Computed values

Mg3Zn3Se5Te [P3m1] / PET-OMat-S (machine-learned potential) (remark: without LO-TO splitting) / top optical phonon: 311 cm⁻¹
Ni3In2 [P-3m1] / PET-OMat-S (machine-learned potential) / bulk modulus: 110 GPa
KAsN2 [Fd-3m] / PET-OMAD-S (machine-learned potential) / shear modulus (Hill average): 46.68 GPa / Young's modulus (Hill average): 119.0 GPa / elastic constant C11: 116.5 GPa / elastic constant C12: 73.81 GPa / elastic constant C44: 78.23 GPa / Poisson's ratio (Hill average): 0.275
InAl4AsPSb3 [Cm] / MGGAC / computed band gap: 1.55 eV
FeCo5Li2 [I4/mmm], -2.4% [100] uniaxial strain, lateral dimensions fixed / GGA-PBEsol / density of states within about 0.2 eV of the Fermi level: 0.937 states/eV per atom / spin polarisation near the Fermi level: -60.84 % / largest spin moment on one atom: 2.474 μB / uniaxial stress, positive in tension: -6.654 GPa
urea (CH4N2O), at 2 GPa / HSE06+D3 / computed band gap: 6.84 eV [experimental value: CH4N2O (P-421m) at ambient pressure: optical gap = 6.18 eV (optical data)]
BeAsP [Pna21] / r²SCAN / energy of formation: -0.29 eV per atom
BaSrHfS4 [Cmcm] / r²SCAN / volume: 26.7 Å³ per atom
ZrCoAs [P4/nmm], at the lattice parameters of ZrIrAs / HISS / computed band gap: 0.00 eV
C14H8S2 [P21/c] / PBEsol+D3(BJ) / hole mass (harmonic mean over directions): 2.708 m_e
Cd4Zn4Se7Te [P3m1], +6.75% [11-20]/[0001] shear strain / Stillinger-Weber (force field) / energy relative to the unstrained cell: 8.611 meV/atom / shear stress: 1.648 GPa
SrPbTe2 [P4/mmm] / QSGW / computed band gap: 1.80 eV
ZrNbCAs [P3m1] / PET-MAD-S 1.6 (machine-learned potential) / bulk modulus: 166 GPa
Tl2SrZn2S4 [C2/m] / HSE06 / computed smallest direct gap: 2.710 eV
CrRh3 [Pm-3m], -1% biaxial strain parallel to (001) / r²SCAN (remark: doubtful) / energy relative to the unstrained cell: 3.460 meV/atom / mean in-plane stress, positive in tension: -3.985 GPa
Rb2Ge2PAs [P3m1] / PET-MAD-S 1.6 (machine-learned potential) / energy of formation: -0.37 eV per atom
CaNb2O6 [C2/m] / LDA / hole mass (harmonic mean over directions): 1.250 m_e
VSeS [R-3m], at the lattice parameters of TaSeS / PBEsol+DMFT / largest lasting moment of a d shell in the paramagnet: 0.739 μB / largest instantaneous moment of a d shell: 1.922 μB / mass enhancement of the quasiparticles: 1.660
Hf3Pt5 [Pbam], at the lattice parameters of Hf3Rh5 / GGA-PBEsol (remark: doubtful: the average over energy may be far from the value at the Fermi level itself, and can even change the other way) / density of states within about 0.4 eV of the Fermi level: 0.565 states/eV per atom
Y2Pd2O5 [P42/m] / r²SCAN (remark: without LO-TO splitting) / top optical phonon: 619 cm⁻¹
TaNb6MoC4 [P3m1] / r²SCAN / density of states within about 0.4 eV of the Fermi level: 0.393 states/eV per atom
Sr2BiPO6 [Cmc21] / GGA-PBEsol (remark: doubtful) / hole mass (harmonic mean over directions): 7.043 m_e
Sr4PdAg3 [R-3m] / HSE06 / density of states within about 0.2 eV of the Fermi level: 0.608 states/eV per atom / shear modulus (Hill average): 11.98 GPa / Young's modulus (Hill average): 31.47 GPa / elastic constant C11: 43.08 GPa / elastic constant C12: 21.25 GPa / elastic constant C13: 19.17 GPa
Sn4CSi3 [Amm2] / GGA-PBEsol / volume: 24.0 Å³ per atom
MnFe3Co3Pt [Pmm2], +2.4% biaxial strain parallel to (010) / r²SCAN / net moment: 2.28 μB per atom
Sn2In2Te5 [P3m1], P3m1 order with 21% unlike pairs / rMS-RPBEl / density of states within about 0.4 eV of the Fermi level: 0.362 states/eV per atom
CsNa2AgO2 [I4/mmm] / MACE-MPA-0 (machine-learned potential) / bulk modulus: 31 GPa
VMnCoPt [Pmmm] / LDA / volume: 11.7 Å³ per atom
SrCdCu2As2 [P-3m1] / SCAN (remark: doubtful: it includes the strain energy of another functional's geometry) / energy of formation: -0.46 eV per atom
1T-NbS2, uniaxial strain ∥ [1-100]: +1.2% / GFN1-xTB (tight binding) / density of states within about 0.2 eV of the Fermi level: 1.120 states/eV per atom / mean Fermi velocity: 2.048 10⁵ m/s / energy relative to the unstrained cell: 0.712 meV/atom / uniaxial stress, positive in tension: 1.079 GPa
FeCoPd4Ni5 [Cm], -3% biaxial strain in the (001) plane / BEEF-vdW / density of states within about 0.4 eV of the Fermi level: 1.068 states/eV per atom / spin polarisation near the Fermi level: -59.74 % / largest spin moment on one atom: 2.868 μB
LaMg5 [F-43m] / GGA-PBEsol / Poisson's ratio (Hill average): 0.310 / longitudinal speed of sound in a polycrystal: 4.521 km/s / transverse speed of sound in a polycrystal: 2.370 km/s / elastic Debye temperature: 268.2 K